Simulation summary

formula & symmetry & functional & computed lowest direct band-gap energy E$_{dir}$ [eV] & lab value \\
\hline
rhombohedral CdSiCl$_6$ & R$\bar{3}$ & mBEEF & 3.071 & - \\
monoclinic Te$_4$As$_3$PS$_2$ & Cm & HSE06+D3(BJ) & 0.786 & - \\
monoclinic MgZnSn$_2$P$_4$O$_{16}$ & C2/m & r²SCAN & 3.780 & - \\
orthorhombic barium indate & Ima2 & HSE & 2.194 & optical gap 2.94 eV (at an unstated temperature, by diffuse reflectance spectroscopy, on a polycrystal) \\